## inverse Heusler Fe2CoSi (F-43m), +1% (001) biaxial strain
HSE06 results
remark: doubtful: the run may have ended in a false, metastable or unconverged electronic or spin state
net magnetic moment μ: 1.56 μ_B/atom
measured: unstrained Fe2CoSi (inverse Heusler Xa (Hg2CuTi type), F-43m): saturation moment per atom 1.248 μB

## orthorhombic Ti5CrMn6 (Immm), +3% uniaxial deformation along [010]
r2SCAN results
electronic DOS in a window of about ±0.4 eV centered on the Fermi energy: 0.972 states/eV per atom
E(ε) − E(0): 10.63 meV per atom
applied uniaxial stress (σ > 0 for tension): 8.707 GPa

## cubic Pd7Cd (Fm-3m)
r2SCAN results
G_Hill: 46.06 GPa
Hill-averaged Young's modulus: 126.7 GPa
elastic stiffness coefficient c11: 203.8 GPa
elastic stiffness coefficient c12: 152.9 GPa
elastic stiffness coefficient c44: 68.54 GPa
Poisson's ratio (Voigt–Reuss–Hill average): 0.376

## monoclinic LiH4PCO3 (P2_1/c), +2.4% uniaxial deformation along [010]
SevenNet-0+D3(BJ) (machine-learned potential) results
atomic volume: 9.7 Å^3/atom
measured: unstrained LiH4PCO3 (P21/c): volume 9.95 Å³/atom (85 K, diffraction)

## tetragonal CaTiIrAl (P4/nmm)
r2SCAN+rVV10 results
remark: doubtful: it includes the strain energy of another functional's geometry
energy per atom referenced to the F-43m atomic arrangement: 100.7 meV per atom

## tetragonal CdZn4O5 (I4/mmm), +1% (001) biaxial strain
MACE-MPA-0 (machine-learned potential) results
E(ε) − E(0): 1.104 meV per atom
⟨σ∥⟩ (tension positive): 1.567 GPa

## tetragonal Mg2SnTe4 (I-42m)
r2SCAN results
elastic stiffness coefficient c13: 20.54 GPa
elastic stiffness coefficient c33: 32.45 GPa
elastic stiffness coefficient c44: 17.82 GPa
Poisson's ratio (Voigt–Reuss–Hill average): 0.291
polycrystalline longitudinal elastic wave velocity vl: 2.859 km/s
aggregate shear-wave velocity VS: 1.553 km/s

## tetragonal ZrTa5Si4 (P4/m)
PET-OMat-S (machine-learned potential) results
remark: without LO-TO splitting
ω_max(Γ): 448 cm⁻¹

## tetragonal rutile VO2, -2.4% uniaxial deformation along [110]
SevenNet-l3i5 (machine-learned potential) results
remark: doubtful: it relaxed to a cell whose proportions differ from the given one's by over 8%
atomic volume: 10.2 Å^3/atom
measured: unstrained VO2 (P42/mnm): volume 9.77 Å³/atom (diffraction)

## monoclinic Fe2Te3O12 (P2_1/c)
HISS results
remark: not the ground state
atomic volume: 15.4 Å^3/atom

## hexagonal FeSn8 (P-62m)
HSE06 results
formation energy from the elements: 0.32 eV/atom

## trigonal Fe3Al2Si (P-3m1), +1% (0001) biaxial strain
PBEsol+DMFT results
calculated band gap Eg: 0.00 eV